Lattice constant c: calculated and measured

K4W2OCl10 (I4/mmm). Calculations give 17.82 Å with r2SCAN meta-GGA. Measurements give 17.648 Å (diffraction).

ZrGa3 (I4/mmm). Calculations give 9.174 Å with GGA-PBE, 9.114 Å with r2SCAN meta-GGA and 9.039 Å with GGA-PBEsol. Measurements give 8.729 Å (diffraction).

CsPbI3 (P4/mbm). Calculations give 6.464 Å with r2SCAN meta-GGA, 6.508 Å with GGA-PBE and 6.369 Å with GGA-PBEsol. In the lab it is 6.299 Å (β, tetragonal perovskite, high-temperature phase).

Sr4Ti3O10 (I4/mmm). Calculations give 28.33 Å with GGA-PBE, 28.14 Å with r2SCAN meta-GGA, 28.11 Å with HSE06 hybrid DFT and 27.99 Å with GGA-PBEsol. In the lab it is 28.1 Å (Ruddlesden-Popper).

RbScO2 (P63/mmc). Calculations give 12.8 Å with r2SCAN meta-GGA, 12.78 Å with HSE06 hybrid DFT and 12.87 Å with GGA-PBE. In the lab it is 12.79 Å (β, X-ray diffraction) and 12.786 Å (diffraction).

SrAg5 (P6/mmm). Calculations give 4.673 Å with GGA-PBE, 4.573 Å with GGA-PBEsol and 4.597 Å with r2SCAN meta-GGA. In the lab it is 4.62 Å (D2d) and 4.631 Å (diffraction).

Ce2NBi (P4/nmm). Calculations give 9.072 Å with GGA-PBEsol. Experiment gives 9.388 Å.

Li2VSiO5 (P4/nmm). Calculations give 4.517 Å with PBE+U. In the lab it is 4.449 Å (293 K, diffraction).